DFT results

At the r2SCAN level, CaMg2P2O8 [R-3] (remark: without LO-TO splitting) shows a highest phonon wavenumber at q = 0 (without LO–TO splitting) of 1193 cm^-1.
At the PBEsol level, HgCd4SeTe4 [R3m, #160] (remark: without LO-TO splitting) shows a highest phonon wavenumber at q = 0 (without LO–TO splitting) of 181 cm^-1.
At the PBEsol level, PbN3Cl [P2_1/m, #11] (remark: without LO-TO splitting) shows a highest phonon wavenumber at q = 0 (without LO–TO splitting) of 2085 cm^-1.
At the HSE06 level, MoBa2O4 [I4/mmm, #139] (remark: without LO-TO splitting) shows a highest phonon wavenumber at q = 0 (without LO–TO splitting) of 594 cm^-1.
According to r2SCAN, CsRbNa2Ti2O6 [Amm2] (+1.2% uniaxial strain along [100]) (remark: without LO-TO splitting) has a highest phonon wavenumber at q = 0 (without LO–TO splitting) of 812 cm^-1.
At the HSE06 level, Mg4GeSe5 [I4/m, #87] (remark: doubtful: the cell's symmetry or starting geometry may have kept it from a lower structure; without LO-TO splitting) shows a highest phonon wavenumber at q = 0 (without LO–TO splitting) of 235 cm^-1.
According to MACE-MPA-0 (machine-learned potential), NiIrYP2 [I-4m2, #119] (remark: without LO-TO splitting) has a highest phonon wavenumber at q = 0 (without LO–TO splitting) of 340 cm^-1.
According to SevenNet-l3i5 (machine-learned potential), Sn7C [Pm, #6] (remark: without LO-TO splitting) has a highest phonon wavenumber at q = 0 (without LO–TO splitting) of 387 cm^-1.
According to r2SCAN, SrBaTe2 [R-3m, #166] (+3% uniaxial strain along [11-20], other dimensions held) (remark: without LO-TO splitting) has a highest phonon wavenumber at q = 0 (without LO–TO splitting) of 128 cm^-1.
According to r2SCAN, InAl4Sb5 [Cm] (remark: without LO-TO splitting) has a highest phonon wavenumber at q = 0 (without LO–TO splitting) of 319 cm^-1.
At the PBEsol level, Ir4ScSr [F-43m, #216] (remark: without LO-TO splitting) shows a highest phonon wavenumber at q = 0 (without LO–TO splitting) of 227 cm^-1.
At the HSE06 level, AlPd2Nb [P4/mmm, #123] (at 6 GPa) (remark: without LO-TO splitting) shows a highest phonon wavenumber at q = 0 (without LO–TO splitting) of 327 cm^-1.
According to SevenNet-0 (machine-learned potential), HfBaAs2O8 [P-3, #147] (remark: without LO-TO splitting) has a highest phonon wavenumber at q = 0 (without LO–TO splitting) of 917 cm^-1.
At the PBEsol level, zirconium orthogermanate (ZrGeO4) [Cmmm, #65] (at 2 GPa) (remark: without LO-TO splitting) shows a highest phonon wavenumber at q = 0 (without LO–TO splitting) of 792 cm^-1. In experiments on ZrGeO4 (I41/a) at ambient pressure, the highest zone-centre phonon is 802 cm⁻¹ (powder, Raman spectroscopy).
According to PBEsol, PtZr4Ge [I422, #97] (remark: without LO-TO splitting) has a highest phonon wavenumber at q = 0 (without LO–TO splitting) of 242 cm^-1.
At the r2SCAN level, stannite-type SnHgCu2Se4 (remark: without LO-TO splitting) shows a highest phonon wavenumber at q = 0 (without LO–TO splitting) of 229 cm^-1.
According to rVV10, ScGe2InSe5 [P3m1] (remark: without LO-TO splitting) has a highest phonon wavenumber at q = 0 (without LO–TO splitting) of 257 cm^-1.
According to PBEsol, HgMgTe2 [P3m1, #156] (remark: without LO-TO splitting) has a highest phonon wavenumber at q = 0 (without LO–TO splitting) of 242 cm^-1.
At the r²SCAN+D3(BJ)-ATM level, AlCaAsO [P6_3mc, #186] (remark: without LO-TO splitting) shows a highest phonon wavenumber at q = 0 (without LO–TO splitting) of 802 cm^-1.
According to PET-MAD-S 1.6 (machine-learned potential), GaAl2N2P [Cm] (remark: without LO-TO splitting) has a highest phonon wavenumber at q = 0 (without LO–TO splitting) of 681 cm^-1.
According to PBEsol, Hf3VC2Si2 [P3m1] (remark: without LO-TO splitting) has a highest phonon wavenumber at q = 0 (without LO–TO splitting) of 615 cm^-1.
At the LDA level, CrB-type yttrium monosilicide (+3% biaxial strain in the (100) plane) (remark: without LO-TO splitting) shows a highest phonon wavenumber at q = 0 (without LO–TO splitting) of 311 cm^-1.
According to r2SCAN, rocksalt columbium carbide [Fm-3m, #225] (+2.25% uniaxial strain along [111], other dimensions held) (remark: without LO-TO splitting) has a highest phonon wavenumber at q = 0 (without LO–TO splitting) of 488 cm^-1. As measured, unstrained NbC (Fm-3m) has a zone-centre TO phonon of 17 THz (zone-centre optical mode, TO and LO not distinguished).
According to PBEsol, L10 CuAu (-1% uniaxial strain along [110]) (remark: without LO-TO splitting) has a highest phonon wavenumber at q = 0 (without LO–TO splitting) of 205 cm^-1.